{"formula": "MnZn (110) surface", "sg": "Pm-3m", "case": "8.3 Å thick film", "xc": "PBEsol", "net magnetic moment μ [μB per atom]": 1.57}
{"formula": "CoFe", "sg": "Cmmm", "case": "(010) surface, 15.9 Å film", "xc": "PBEsol", "net magnetic moment μ [μB per atom]": 2.17}
{"formula": "CrAu4", "sg": "I4/m", "case": "(110) surface, 4.6 Å film", "xc": "RPBE", "net magnetic moment μ [μB per atom]": 0.85}
{"formula": "Fe3Sn", "sg": "P63/mmc", "xc": "WC", "net magnetic moment μ [μB per atom]": 1.70, "measured": "saturation moment per atom = 1.7 μB (single crystal, 2 K, SQUID magnetometry)"}